Calculated properties

DFT-r2SCAN predicts that Ta3Ru2Ti [P4/mmm] has a computed bandgap of 0.00 eV.
WC predicts that cubic Ga3Pt [Pm-3n] (with the lattice vectors of Ti3Pt) has a computed bandgap of 0.00 eV.
HSE06@PBE gives tetragonal Al2AsSb [P-4m2] a computed bandgap of 1.30 eV.
DFT (LDA) predicts that AlNTi2 MAX phase has a computed bandgap of 0.00 eV. In experiments on it, the band gap is 0 eV (MAX phase, a metal, no gap).
PBE0 predicts that trigonal Al2N3Sc [P3m1] (+1% uniaxial deformation along [0001]) has a computed bandgap of 4.92 eV.
GW (G0W0 from PBE) predicts that InAlP2 [P3m1] has a computed bandgap of 2.15 eV. In the lab, Al0.5In0.5P (alloy, F-43m) shows a smallest direct gap of 2.69 eV (film, 5 K).
LAK gives cubic Mg3PbS4 [Pm-3m] a computed bandgap of 0.00 eV.
DFT-PBEsol gives Al3P2As [I-4m2] (on the lattice of Ga3P2As) a computed bandgap of 1.32 eV.